Simulation summary

PBEsol+DMFT predicts that rhombohedral BiFeO₃ [No. 167] has a calculated bandgap energy of 1.94 eV.
r²SCAN predicts that tetragonal CoCuTi₄ [No. 123] ((110)-plane biaxial strain: +0.5%) has a calculated bandgap energy of 0.00 eV.
HSE gives trigonal CdSe₃Zn₂ [No. 156] a calculated bandgap energy of 1.58 eV.
GGA-PBEsol predicts that monoclinic Ba₂In₂O₅ [No. 12] has a calculated bandgap energy of 1.73 eV. In experiments on Ba2In2O5 (Ima2), the optical gap is 2.94 eV (at an unstated temperature, by diffuse reflectance spectroscopy, on a polycrystal).
HSE predicts that orthorhombic Cu₂Se₂TeTi [No. 44] has a calculated bandgap energy of 1.13 eV.
r²SCAN gives monoclinic STeV [No. 10] a calculated bandgap energy of 0.00 eV.
HSE12s gives orthorhombic Ge₂Te [No. 63] a calculated bandgap energy of 0.00 eV.
HSE06+D3 predicts that triclinic C₆H₁₆CoN₁₀O₈ [No. 2] ((001)-plane biaxial strain: +3.6%) has a calculated bandgap energy of 5.08 eV.
N12-SX predicts that monoclinic C₁₈H₁₀Cl₂N₂O₄ [No. 14] (under 1.5 GPa pressure) has a calculated bandgap energy of 0.00 eV.
HLE17 predicts that trigonal Bi₂In₇ [No. 162] has a calculated bandgap energy of 0.00 eV.
DFT-LDA gives rhombohedral ordered Mg₀.₄Hg₀.₆S₀.₂Se₀.₈ [No. 160] a calculated bandgap energy of 0.00 eV.
r²SCAN gives monoclinic SSc₆SnTe₄ [No. 12] (in the unit cell of Sc₆GeTe₄S) a calculated bandgap energy of 0.00 eV.